DFT results

[HSE06@PBE] monoclinic AlInO3 (C2/m), +4.5% uniaxial strain along [001]: calculated lowest direct band-gap energy E_dir = 4.170 eV
[DFT-HSE06] trigonal Se (P3221), +2.25% shear strain between [1-100] and [0001]: calculated lowest direct band-gap energy E_dir = 1.088 eV; vs measured: unstrained Se (P3221): smallest direct gap 1.95 eV (at an unstated temperature)
[HSE06@PBE] trigonal ordered In0.25Al0.75N (P3m1), -3.6% uniaxial strain along [0001]: calculated lowest direct band-gap energy E_dir = 2.890 eV
[AM05] rhombohedral ZnSn3SeTe3 (R3m): calculated lowest direct band-gap energy E_dir = 0.750 eV
[DFT-PBE] Pb2ZrTiO6 (Pmm2), -0.5% biaxial strain in the (001) plane: calculated lowest direct band-gap energy E_dir = 2.355 eV
[DFT-r2SCAN] CaHF (F-43m), on the lattice of CdHF: calculated lowest direct band-gap energy E_dir = 5.670 eV
[PBE0@PBE] YAgTe2 (P-421m), -2% uniaxial strain along [110]: calculated lowest direct band-gap energy E_dir = 2.247 eV
[HSE06@PBE] hexagonal GeSi4C7 (P-6): calculated lowest direct band-gap energy E_dir = 0.802 eV